Calculated properties

When PtI2Br2 (No. 139) is calculated with DFT-HSE06, the theoretical bandgap energy is 0.0 eV.

We ran r²SCAN+rVV10 on Ta2Se (No. 129) and found that its V/N is 19 Å^3/atom. Experiment gives it a volume of 18.67 Å³/atom (diffraction).

When tetragonal BiOBr (P4/nmm) is calculated with DFT-r2SCAN, the theoretical density is 7.69 g/cc, the E_hull (compound itself excluded from the hull) is -67 meV/atom and the cohesive energy is 3.39 eV/atom. As measured, it has a density of 8.08 g/cm³ (288 K).

When SiBr2 (Pnma) is calculated with DFT-HSE06, the theoretical Eg^dir is 2.63 eV.